First-principles data

ordered W₀.₅Mo₀.₅STe (#156), Bi_W center, 1 of 4 replaced
functional: optB88-vdW
remark: doubtful: it includes the strain energy of another functional's geometry
substitutional energy: 3.67 eV

YScAl₂N₄ (#25)
functional: PBEsol
theoretical band gap: 0.71 eV

zinc-blende GaP (#216), (110) surface, film thickness 5.8 Å
functional: LDA
valence band maximum below the vacuum level: 5.61 eV
experiment: ionisation energy = 5.95 eV ((110) face)

RbAlHf₂S₄O₂ (#65)
functional: PBE
density ρ: 5.000 g/cm^3
mean distance to the closest neighbouring atom: 2.262 angstrom
lattice parameter a: 8.118 angstrom
b: 10.16 angstrom
cell length c: 5.069 angstrom
mean nearest-neighbor distance d_NN(O): 1.869 angstrom

Pt (Fm-3m), (001) surface, 11.7 Å film
functional: PBEsol
remark: doubtful: it includes the strain energy of another functional's geometry
γ_surf: 2.27 J/m2
experiment: Pt (Fm-3m): mean surface energy = 2.28 J/m² (polycrystal)

Li₂AuNiO₄ (#119), (100) surface, film thickness 10.8 Å
functional: r2SCAN
electronic density of states near the Fermi level (within about 0.2 eV): 0.290 states/eV per atom

ordered PbSe₀.₅Te₀.₅ (#166), (11-20) surface, film thickness 4.4 Å
functional: BLYP
γ_surf: 0.11 J/m2

Lu₂Pd₂Pb (#127), neutral V_Pd center, 30 atoms/cell
functional: PBEsol
electronic density of states near the Fermi level (within about 0.4 eV): 0.533 states/eV per atom

gamma-GaSe
functional: PBEsol+D3(BJ)
theoretical band gap: 0.67 eV
experiment: band gap = 2.01 eV (295 K, photoluminescence peak)

wurtzite AlAs
functional: LDA
atomic volume: 22.3 Å3/atom
experiment: AlAs (F-43m): volume = 22.67 Å³/atom (diffraction)

α-Ge, neutral Geᵢ center, 32 atoms/cell
functional: AM05
largest atomic spin magnetic moment: 0.000 Bohr magnetons

Mg₃SbAsP₄ (#215)
functional: r2SCAN
theoretical band gap: 0.00 eV

TaTiCN (#123), neutral V_Ta center, 32 atoms/cell
functional: PBEsol
electronic density of states near the Fermi level (within about 0.4 eV): 0.347 states/eV per atom

Sc₅InN₆ (#10), neutral In_Sc center (site 3 of 3), 24 atoms/cell
functional: PBE
mean outward NN displacement Δr around the defect: 0.051 angstrom
largest host-atom relaxation distance: 0.060 angstrom

TiSi3C4 (P3m1), (11-20) surface, 7.8 Å film
functional: PBEsol
mean distance to the closest neighbouring atom: 1.852 angstrom
separation of the film's two opposite outermost atomic planes: 6.694 angstrom
minimum nearest-neighbour distance: 1.778 angstrom

Cu₂MnSnS₄ (#42)
functional: PBE
net spin moment: 0.61 Bohr magnetons per atom
experiment: Cu2MnSnS4 (I-42m): saturation moment per atom = 0.5875 μB (in a saturating field, 1.4 K, vibrating-sample magnetometry)